Nd2Rh4Sn3 intermetallic (space group Cmce, no. 64), (021) face by r2SCAN meta-GGA -> work function φ 3.50 eV
BaGeSi3O9 (space group P-6c2) by r2SCAN meta-GGA -> dh 0.0 pC/N, maximum shear piezoelectric coefficient 0.8 pC/N, largest squared coupling factor of the thickness-shear mode 0.1 %
Sn5Te6 (space group C2/m) by r2SCAN meta-GGA -> enthalpy of formation -0.23 eV per atom
SrSn3O2F10 (space group C2/m, no. 12) by r²SCAN with independent particles and HSE06's gap, at long wavelengths -> independent-particle birefringence Δn in the long-wavelength limit 0.040, n(0) (IPA) 1.53
HgTeI (space group C2/m) by r²SCAN+rVV10 (remark: without LO-TO splitting) -> ω_max(Γ) 170 cm-1
Ca2GeO4 (space group Pnma, no. 62) by HSE06 hybrid DFT -> enthalpy of formation -2.65 eV per atom
Ga2SiSe (space group I-42d, no. 122) by AMSET without the carriers' screening of phonons (r²SCAN's bands fitted to HSE06's, with spin-orbit coupling) -> μh (AMSET, 600 K) 42 cm2/V·s, p-type PF_max (AMSET, 600 K) 47.1 μW/(cm K²), S (AMSET, p = 10¹⁹ cm⁻³, T = 600 K) 449 uV/K, maximum p-type thermoelectric figure of merit at 600 K (assumed κL) 1.18, AMSET-calculated p-type mobility at 600 K along the axis with the second-highest mobility 43 cm2/V·s, polar optical phonon scattering rate of holes in the pure crystal at 600 K 63.7 per ps
yttrium cobalt boride YCo3B2 (space group P6/mmm, no. 191) by r2SCAN meta-GGA -> volume 10.8 A^3/atom; vs measured: volume = 11.18 Å³/atom (diffraction)